DFT results

GGA-PBEsol gives the (0001) face of trigonal carbon dioxide in P3₁21 (4.6 Å film) an IP of 9.23 eV.
GGA-PBEsol gives the (010) face of monoclinic Sn₂Ge₃S₂Te₃ in Cm (8.3 Å film) an IP of 4.67 eV.
GGA-PBE gives the (11-20) surface of Sn3Ge2Si in P3m1 (8.6 Å film, hydrogen-capped) an IP of 4.64 eV.
PBE0@PBE gives the (110) face of orthorhombic GeSiO₄ in C222₁ (5.0 Å film) an IP of 10.15 eV.
r²SCAN predicts that the (0001) face of β-tin nitride (3.4 Å film) has an IP of 6.28 eV. In the lab, Sn3N4 (Fd-3m) shows an ionisation energy of 5.9 eV (film).
HSE gives a 2D sheet of zirconium disulfide an IP of 6.97 eV.
GGA-PBEsol predicts that the (010) face of orthorhombic In₃PAsSb in Imm2 (8.9 Å film) has an IP of 4.71 eV.
GGA-PBEsol gives the (112̄0) face of rhombohedral Al₂Ga₃P₅ in R3m (3.9 Å film) an IP of 5.75 eV.
PBE0@PBE gives the (112̄0) face of CuPt-ordered Ga₂PAs (5.9 Å film) an IP of 5.89 eV.
HSE gives the (112̄0) face of rhombohedral ZnMgSe₂ in R3m (6.1 Å film) an IP of 6.42 eV.
r²SCAN0 predicts that the (100) face of trirutile-type Bi₂MgO₆ (7.3 Å film) has an IP of 9.55 eV.
LDA gives a (010) slab of lead telluride (about 8 Å thick, with S for the outermost Te) an IP of 4.94 eV.
LDA predicts that the (112̄0) face of trigonal Ga₃PAsSb in P3m1 (6.2 Å film) has an IP of 5.11 eV.
revTPSS gives the (11-20) surface of PbSb2O6-type CaSb2O6 in P-31m (5.3 Å film) an IP of 7.32 eV.
GGA-PBE predicts that the (112̄0) face of rhombohedral B₂AsSb in R3m (7.1 Å film) has an IP of 4.96 eV.
HSE predicts that the (010) face of monoclinic CoIn₂Na₃O₆ in C2/m (4.7 Å film) has an IP of 5.38 eV.
r²SCAN+rVV10 predicts that the (101̄0) face of hexagonal Ge₃Si in P6₃mc (13.9 Å film, hydrogen-capped) has an IP of 4.52 eV.
LDA predicts that a sheet of ε-InSe in P-6m2 (3 layers) has an IP of 5.70 eV.
HSE predicts that a 2D sheet of AlB₃N₄ has an IP of 6.39 eV.
LDA predicts that the (112̄0) face of 2H-gallium antimonide (6.5 Å film) has an IP of 5.12 eV. Experiment gives GaSb (F-43m) an ionisation energy of 4.71 eV (photothreshold).
GGA-PBEsol gives the (112̄0) face of trigonal Sn₂GeSTe₂ in P3m1 (6.3 Å film) an IP of 4.52 eV.
PBE+D3(BJ) gives the (001) face of monoclinic KSbO₂ in C2/c (9.2 Å film) an IP of 4.39 eV.
WC gives a 2D sheet of Sc₂Ge₂S₅ an IP of 6.04 eV.
r²SCAN gives the (112̄0) face of rhombohedral cesium oxide in R3̄m (4.3 Å film) an IP of 1.96 eV.
HSEsol predicts that the (112̄0) face of trigonal GeSi₂ in P3m1 (7.8 Å film, hydrogen-capped) has an IP of 5.07 eV.
PBE0@PBE gives a sheet of BiSb3Se2Te4 in Cm (2 layers) (remark: doubtful) an IP of 5.17 eV.
GGA-PBEsol predicts that the (112̄0) face of trigonal Ga₃P₂As in P3m1 (3.9 Å film) has an IP of 5.45 eV.
RPBE gives the (010) face of monoclinic Al₃Ga₂ScN₆ in C2/m (8.9 Å film) an IP of 4.74 eV.
LDA predicts that the (100) face of tetragonal potassium bifluoride (5.5 Å film) has an IP of 8.93 eV.
MS2 gives a 2D sheet of As₂Sb₂Br₅ClI₆ (remark: doubtful) an IP of 6.88 eV.
HSE06@PBE gives the (100) surface of GaAl2As3 in Imm2 (12.1 Å film) an IP of 5.59 eV.
HSE06@PBE gives the (112̄0) face of trigonal Zn₄S₃Se in P3m1 (5.7 Å film) an IP of 6.83 eV.